How well do first-principles methods describe Yb2CdSb2 (Cmc21)?

### Volume
| source | value | notes |
|---|---|---|
| experiment | 28.87 Å³/atom | 120 K, diffraction |
| r2SCAN+rVV10 | 27.71 Å³/atom | calculated |